Within LDA, FeCoPtNi [Pmmm] (uniaxial [010] strain of -2%) is found to have a volume of 12 Å³ per atom. A 2D sheet of TaWMo2Se8 was studied in GFN1-xTB (tight binding), where its density of states within about 0.2 eV of the Fermi level equals 0.443 states/eV per atom. low quartz (SiO2) ((0001)-plane biaxial strain: +1.2%) was studied in HSE06@PBE, where its calculated smallest direct gap equals 7.916 eV. In the lab, unstrained SiO2 (P42/mnm) shows an optical gap of 8.75 eV (single crystal, 290 K, optical absorption threshold). ordered Zr0.5Hf0.5N [Pmmn] was studied in LDA, where its density of states within about 0.2 eV of the Fermi level equals 0.270 states/eV per atom.